Relaxed structures from a DFT study of rutile GeO2 (P42/mnm) with Nb on 4.17% of the Ge sites (1.5×10²¹ cm⁻³); periodic array of neutral dopants, at the undoped r2SCAN lattice

They can include metastable forms, forms that only their symmetry keeps from distorting, and reference structures, such as a clean host or a free molecule. Many lattices were held, and may come from another functional.

A doped cell (23 Ge, 1 Nb and 48 O atoms, net moment 1 μB), relaxed in r2SCAN on the undoped crystal's lattice:
72
Lattice="0 8.8233 0 -8.8233 0 0 4.4117 4.4117 8.6103" pbc="T T T"
O -3.04 1.33 0.001
O -7.419 1.404 0.001
O -1.334 3.036 0.001
O -5.737 3.085 0.001
Ge -4.413 4.41 0.001
Ge -0.002 4.41 0.001
O -3.089 5.733 0.001
O -7.492 5.782 0.001
O -1.409 7.414 0.001
O -5.786 7.488 0.001
Ge -4.412 8.82 0.001
Nb -0.002 8.82 0.001
O -5.265 0.861 1.435
Ge -6.587 2.235 1.449
O -7.962 3.557 1.435
O -3.554 3.551 1.43
O -5.272 5.268 1.43
O -0.865 5.261 1.435
Ge -2.24 6.582 1.449
O -3.561 7.957 1.436
Ge -2.214 2.21 1.452
Ge -6.612 6.609 1.452
O -0.886 0.882 1.564
O -7.94 7.936 1.564
O -5.752 3.071 2.874
O -1.361 3.082 2.882
Ge -4.413 4.409 2.854
Ge -0.001 4.41 2.875
O -3.074 5.748 2.874
O 1.358 5.737 2.883
O -5.74 7.461 2.883
O -1.364 7.458 2.875
Ge -4.413 8.821 2.876
Ge -0.002 8.82 2.934
O -3.085 10.18 2.882
O 1.361 10.183 2.875
O -3.555 3.551 4.275
O 0.858 3.55 4.306
O -5.271 5.268 4.275
O -0.86 5.268 4.306
Ge -2.207 6.615 4.306
Ge 2.205 6.615 4.306
O -3.554 7.962 4.306
O 0.857 7.963 4.337
O -5.272 9.68 4.306
O -0.859 9.679 4.337
Ge -2.207 11.027 4.306
Ge 2.205 11.027 4.306
O -5.775 3.047 5.737
O -1.329 3.05 5.729
Ge -4.413 4.41 5.678
Ge -0.001 4.409 5.736
O -3.051 5.772 5.737
O 1.327 5.769 5.73
O -5.772 7.493 5.73
O -1.34 7.483 5.738
Ge -4.412 8.821 5.736
O -3.053 10.149 5.73
O 1.337 10.159 5.737
Ge -0.001 8.821 5.758
O 3.526 5.294 7.049
O -3.528 12.348 7.048
O -0.853 5.273 7.177
Ge -2.175 6.647 7.163
Ge 2.198 6.623 7.159
O -3.55 7.969 7.176
O 0.857 7.962 7.182
O -0.86 9.68 7.182
O 3.547 9.673 7.176
Ge -2.2 11.02 7.16
Ge 2.172 10.994 7.163
O 0.85 12.369 7.176
